| Crystal | Space group | Method | Result | measured |
|---|---|---|---|---|
| IrSb3 | Im-3 | rVV10 | unit-cell edge length a 9.501 Å | a = 9.253 Å (skutterudite, 298 K) |
| ErCl3 | C2/m | HSE06+D3 | unit-cell edge length a 6.727 Å; b-axis lattice constant 11.605 Å; c-axis lattice parameter 6.264 Å; unit cell parameter beta 110.96 ° | - |
| potassium hexaboride | Pm-3m, cubic | SCAN | unit-cell edge length a 4.199 Å | a = 4.232 Å |
| Be3Al2Si6O18 beryl | - | revTPSS | unit-cell edge length a 9.263 Å; c-axis lattice parameter 9.276 Å | a = 9.188, c = 9.189 Å (beryl) |
| Cr3B4 | Immm | vdW-DF3-opt2 | unit-cell edge length a 2.929 Å; b-axis lattice constant 2.906 Å; c-axis lattice parameter 12.972 Å | a = 2.949, b = 2.992 Å (powder, X-ray diffraction, on the paper's own axes) |
| RbTiO(AsO4) | Pna21 | r2SCAN0 | unit-cell edge length a 13.189 Å; b-axis lattice constant 6.653 Å; c-axis lattice parameter 10.691 Å | a = 13.218, b = 6.65, c = 10.761 Å (10 K, diffraction, on the paper's own axes) |
| magnesium bromide | P-3m1, trigonal | BEEF-vdW | unit-cell edge length a 3.914 Å; c-axis lattice parameter 6.631 Å | a = 3.82 Å (CdI2 type) |
| Si-wadeite (potassium tetrasilicate) | - | r²SCAN | unit-cell edge length a 6.614 Å; c-axis lattice parameter 9.531 Å | a = 6.612, c = 9.51 Å (diffraction) |
| iridium trisilicide | P6_3mc, hexagonal | r2SCAN0 | unit-cell edge length a 4.693 Å; c-axis lattice parameter 6.294 Å | a = 4.35, c = 6.63 Å (hexagonal) |
| B11 AgZr | - | r2SCAN0 | unit-cell edge length a 3.483 Å; c-axis lattice parameter 6.577 Å | a = 3.47 Å (TiCu type (B11)) |
| EuGeKS4 | P2_1, monoclinic | r2SCANh | unit-cell edge length a 6.638 Å; b-axis lattice constant 6.756 Å; c-axis lattice parameter 8.614 Å; unit cell parameter beta 107.21 ° | - |
| Br2LaS2Sb | P2_1/c, monoclinic | GGA-PBE | unit-cell edge length a 8.775 Å; b-axis lattice constant 9.388 Å; c-axis lattice parameter 18.347 Å; unit cell parameter beta 103.49 ° | - |